Calculated properties

Hg5STe4 [R3m]
functional: r²SCAN
formation energy: -0.18 eV/atom

TiTe<sub>2</sub> [Pbcn, orthorhombic]
functional: r²SCAN
calculated band gap: 0.00 eV
lab value: TiTe2 (P-3m1): band gap 0 eV (metallic, no gap)

BeCd<sub>2</sub>Te<sub>3</sub> [P3m1, trigonal], -1.2% equibiaxial strain in (0001)
functional: GGA-PBEsol
remark: doubtful
mean electronic relative permittivity: 8.532
long-wavelength refractive index (mean over directions): 2.921

ordered CsFe<sub>2</sub>Se<sub>1.5</sub>S<sub>0.5</sub> [Amm2, orthorhombic]
functional: HSE
formation energy: 0.05 eV/atom

HfVS<sub>2</sub>Se<sub>2</sub> [P2/m, monoclinic]
functional: r2SCAN+D3(BJ)
net magnetic moment: 0.18 μB/atom

CaNi<sub>4</sub>S<sub>4</sub>O<sub>4</sub> [C2/m, monoclinic]
functional: r²SCAN
transverse speed of sound in a polycrystal: 2.849 km/s
elastic Debye temperature: 400.6 K

In<sub>2</sub>Al<sub>4</sub>N<sub>3</sub>As<sub>3</sub> [P3m1, trigonal]
functional: optB88-vdW
density of states within about 0.4 eV of the Fermi level: 0.096 states/eV per atom

ZrSn<sub>2</sub>S<sub>4</sub>Se<sub>2</sub> [Cm, monoclinic]
functional: r2SCAN+D3(BJ)
hole mass (harmonic mean over directions): 0.451 m_e

AsPTe<sub>3</sub> [Cm, monoclinic]
functional: r2SCAN+D3(BJ)
calculated smallest direct gap: 0.472 eV

ordered Sn<sub>0.4</sub>Ge<sub>0.6</sub>S<sub>0.4</sub>Se<sub>0.6</sub> [R3m, rhombohedral], -0.75% [0001] uniaxial strain
functional: r²SCAN
energy relative to the unstrained cell: 0.066 meV/atom
uniaxial stress, positive in tension: -0.098 GPa

K5NCl2 [R-3m]
functional: rVV10
calculated band gap: 0.00 eV

NbSi<sub>3</sub>C<sub>4</sub> [P3m1, trigonal]
functional: MS-PBEl
remark: doubtful: it includes the strain energy of another functional's geometry
formation energy: -0.04 eV/atom

HfReB<sub>2</sub> [Amm2, orthorhombic]
functional: r²SCAN
density: 14.46 g/cm³
mean distance to the nearest neighbour: 2.106 Å
lattice constant a: 3.124 Å
lattice constant b: 3.272 Å
lattice constant c: 8.679 Å
mean distance from the Re site to its 6 nearest neighbours: 2.360 Å

NbSiP [P4/nmm, tetragonal]
functional: HSE
density of states within about 0.2 eV of the Fermi level: 0.185 states/eV per atom

KCaBiI<sub>6</sub> [P312, trigonal], +1.6% biaxial strain in (0001), no Poisson relaxation
functional: HSE
calculated band gap: 3.67 eV

SrAgSi [I-4m2, tetragonal]
functional: HSE
calculated band gap: 0.00 eV

TiNb<sub>2</sub>Pt [Ama2, orthorhombic]
functional: PET-OMAD-S (machine-learned potential)
formation energy: -0.53 eV/atom

ordered Ta<sub>0.5</sub>Nb<sub>0.5</sub>MoC [P3m1, trigonal]
functional: MACE-MPA-0 (machine-learned potential)
shear modulus (Hill average): 103.5 GPa
Young's modulus (Hill average): 275.9 GPa
elastic constant C11: 434.4 GPa
elastic constant C12: 172.2 GPa
elastic constant C13: 197.3 GPa
elastic constant C33: 476.2 GPa

Ga<sub>2</sub>Al<sub>3</sub>S<sub>8</sub> [C2/m, monoclinic]
functional: GGA-PBEsol
elastic Debye temperature: 427.4 K

Ca<sub>2</sub>AgSi [Fm-3m, cubic]
functional: PET-OMAD-S (machine-learned potential)
shear modulus (Hill average): 19.96 GPa
Young's modulus (Hill average): 52.47 GPa
elastic constant C11: 56.03 GPa
elastic constant C12: 42.68 GPa
elastic constant C44: 39.86 GPa
Poisson's ratio (Hill average): 0.314

tetragonal TaNbCu3Al3 [P4mm, #99], (001) plane strained biaxially by +3%
functional: PET-OMAD-S (machine-learned potential)
energy relative to the unstrained cell: 16.42 meV/atom
mean in-plane stress, positive in tension: 5.557 GPa

Au<sub>2</sub>AgIn [P4/mmm, tetragonal]
functional: PET-OMAD-S (machine-learned potential)
shear modulus (Hill average): 15.35 GPa
Young's modulus (Hill average): 44.07 GPa
Poisson's ratio (Hill average): 0.435
longitudinal speed of sound in a polycrystal: 3.058 km/s
transverse speed of sound in a polycrystal: 1.036 km/s
elastic Debye temperature: 134.1 K

Ga<sub>2</sub>AlN<sub>2</sub>As [P3m1, trigonal]
functional: LDA
formation energy: -0.59 eV/atom

BaBi<sub>2</sub>S<sub>4</sub> [R-3m, rhombohedral]
functional: rVV10
mean electron effective mass: 0.29 m_e